{"formula": "monoclinic HfBaAs2O8", "sg": "#12", "case": "fixed BaHfP2O8 cell", "xc": "DFT-PBEsol", "remark": "without LO-TO splitting", "highest optical phonon frequency at Γ [cm^-1]": 955}
{"formula": "Ca4BaTe5", "sg": "I4/mmm", "xc": "PET-OMAD-S (machine-learned potential)", "c44 [GPa]": 15.34, "Hill-averaged Poisson ratio": 0.249, "longitudinal wave speed cL in a polycrystal [km/s]": 3.805, "speed of sound (shear waves, polycrystal) [km/s]": 2.200, "Debye temperature (elastic) [K]": 225.2}
{"formula": "trigonal PtSSe", "sg": "#156", "case": "at 2 GPa", "xc": "BEEF-vdW", "DOS near EF (about ±0.4 eV) [states/eV per atom]": 0.227}
{"formula": "orthorhombic CaB2O4", "sg": "#66", "xc": "r2SCAN+D3(BJ)", "theoretical band gap Eg [eV]": 6.16}
{"formula": "La2Rh2AlSi", "sg": "P4mm", "case": "on the lattice of La2Co2AlSi", "xc": "DFT-HSE06", "remark": "without LO-TO splitting", "highest optical phonon frequency at Γ [cm^-1]": 369}
{"formula": "hexagonal hafnium titanium nitride HfTi5N6", "sg": "#187", "xc": "DFT-r2SCAN", "theoretical band gap Eg [eV]": 0.00}
{"formula": "tetragonal CdAt2", "sg": "#122", "xc": "DFT-PBEsol", "ε∞ (isotropic average)": 5.814, "static refractive index n(0) averaged over directions": 2.411, "optical birefringence (extraordinary minus ordinary)": 0.020}
{"formula": "Ba2Ag2IBr5", "sg": "Cm", "xc": "DFT-PBEsol", "ε∞ (isotropic average)": 4.076, "static refractive index n(0) averaged over directions": 2.019}
{"formula": "rhombohedral zirconium tin selenide ZrSn2Se6", "sg": "#148", "xc": "DFT (LDA)", "cell volume per atom [Å3/atom]": 24.6}
{"formula": "monoclinic W-Mo compound W4Mo", "sg": "#12", "xc": "PET-OMAD-S (machine-learned potential)", "cell volume per atom [Å3/atom]": 15.6}
{"formula": "rhombohedral Hf2CS", "sg": "#160", "xc": "DFT (LDA)", "cell volume per atom [Å3/atom]": 14.1}
{"formula": "monoclinic Hg2Zn3PbS5Se", "sg": "#8", "xc": "DFT-r2SCAN", "E_f [eV per atom]": -0.62}
{"formula": "orthorhombic TiSiO4", "sg": "#65", "case": "at 20 GPa", "xc": "revTPSS", "theoretical direct band gap [eV]": 1.102}
{"formula": "PbMgZn2Se2Te2", "sg": "Cm", "xc": "DFT-r2SCAN", "E_f [eV per atom]": -0.72}
{"formula": "PbHfO3", "sg": "R3m", "case": "-2.25% biaxial strain in the (0001) plane, other dimensions held", "xc": "DFT-HSE06", "theoretical band gap Eg [eV]": 4.07, "measured": "unstrained PbHfO3 (perovskite, Pbam): band gap = 3.4 eV (optical measurement)"}
{"formula": "tetragonal Ag2RhIrCa4N2", "sg": "#139", "xc": "DFT-HSE06", "cell volume per atom [Å3/atom]": 19.5}
{"formula": "rhombohedral AuSiAs", "sg": "#160", "case": "-1.5% [11-20] uniaxial strain", "xc": "TASK", "theoretical direct band gap [eV]": 2.128}
{"formula": "rhombohedral GaGeAs", "sg": "#166", "xc": "DFT-r2SCAN", "remark": "without LO-TO splitting", "highest optical phonon frequency at Γ [cm^-1]": 296}
{"formula": "cubic iron aluminum germanide Fe2AlGe", "sg": "#225", "xc": "RPA@PBEsol", "remark": "doubtful: it includes the strain energy of another functional's geometry", "E_f [eV per atom]": -0.11}
{"formula": "rhombohedral AlGaNP", "sg": "#160", "xc": "PET-OMAD-S (machine-learned potential)", "E_f [eV per atom]": -0.47}
{"formula": "tetragonal titanium chromium nitride TiCrN", "sg": "#129", "xc": "r2SCAN+rVV10", "DOS near EF (about ±0.2 eV) [states/eV per atom]": 0.545}
{"formula": "rhombohedral tin germanide Sn3Ge11", "sg": "#160", "xc": "DFT-PBEsol", "remark": "without LO-TO splitting", "highest optical phonon frequency at Γ [cm^-1]": 273}
{"formula": "Ta2AlB", "sg": "P63/mmc", "xc": "SCAN", "DOS near EF (about ±0.2 eV) [states/eV per atom]": 0.236}
{"formula": "Mg4Se3Te", "sg": "Cm", "case": "+1% uniaxial strain along [010], other dimensions held", "xc": "DFT-r2SCAN", "lowest optical phonon frequency at Γ (imaginary shown as negative) [cm^-1]": 52.17, "ε∞ (isotropic average)": 4.457, "static refractive index n(0) averaged over directions": 2.111}